| formula | space group | case | experiment | method | remark | result |
|---|---|---|---|---|---|---|
| La2LuAlO6 | P-6m2 | - | - | DFT (LDA) | - | computed VBM–CBM gap 3.21 eV |
| tetragonal RuFe2Ni | P4/mmm | using the RuFe2Pt cell parameters | - | DFT-PBEsol | - | net magnetization 1.71 μ_B/atom |
| Co2Ni3CuAl6 | Cm | -4.5% uniaxial strain along [001] | - | DFT-PBE | - | atomic volume 11.9 Å³ per atom |
| cubic LaAlO3 | Pm-3m | +2.25% shear strain between [001] and [110] | unstrained LaAlO3 (perovskite): band gap 5.6 eV (d-state bandgap) | HSE06@PBE | - | computed VBM–CBM gap 5.07 eV |
| AlB5N6 | P-62m | - | - | DFT-HSE06 | - | computed lowest direct band-gap energy E_dir 4.738 eV |
| alpha-SnO | P4/nmm | (001) biaxial strain, ε = +1.2% | - | PBE+D3(BJ) | - | εzz (z normal to the (001) plane) -0.815 % |
| monoclinic Cu2In2SSe3 | C2 | - | CuInSe1.5S0.5 (alloy, I-42d): band gap 1.1 eV (film, 295 K, optical transmission) | DFT (LDA) | doubtful: the gap is so narrow that the bands may be crossed or inverted | computed VBM–CBM gap 0.02 eV |
| tetragonal BaTiO2Te | I4mm | - | - | DFT-r2SCAN | doubtful: it includes the strain energy of another functional's geometry | enthalpy of formation -2.32 eV/atom |
| rhombohedral FePt | R-3m | ferromagnetic (0001) sheets with alternating magnetization | FePt (L1_0, P4/mmm): saturation moment per atom 1.7 μB (approximate value, magnetometry) | DFT-PBE | - | net magnetization 0.00 μ_B/atom |
| tetragonal LiZnSb | P4/nmm | (100) biaxial strain, ε = +1.5% | - | MACE-MPA-0 (machine-learned potential) | - | atomic volume 21.4 Å³ per atom |
| rhombohedral PbZnSe2 | R-3m | - | - | PET-MAD-S 1.6 (machine-learned potential) | without LO-TO splitting | highest-frequency Γ mode without LO–TO splitting 171 cm⁻¹ |
| trigonal Al2NP | P-3m1 | - | - | vdW-DF-cx | - | density of states within about 0.2 eV of the Fermi energy 0.298 states/eV per atom; Fermi-surface average of vF 9.811 10⁵ m/s |
| monoclinic TiSn3Se8 | C2/m | +2% biaxial strain in (100), no Poisson relaxation | - | r2SCAN+D3(BJ) | - | density of states within about 0.4 eV of the Fermi energy 0.174 states/eV per atom; strain energy 8.125 meV per atom; average in-plane stress (σxx + σyy)/2 (tensile > 0) 2.547 GPa |
| orthorhombic YInAlN3 | Imm2 | - | - | PW91 | - | computed lowest direct band-gap energy E_dir 1.335 eV |
| In3GaSb4 | P-43m | - | - | PET-OMAD-S (machine-learned potential) | - | lowest ω_opt(Γ) (< 0 if imaginary) 41.37 cm⁻¹ |
| monoclinic Cs2LiGaH4F2 | C2/m | +1% strain applied along the [001] axis | - | DFT (LDA) | - | atomic volume 14.8 Å³ per atom |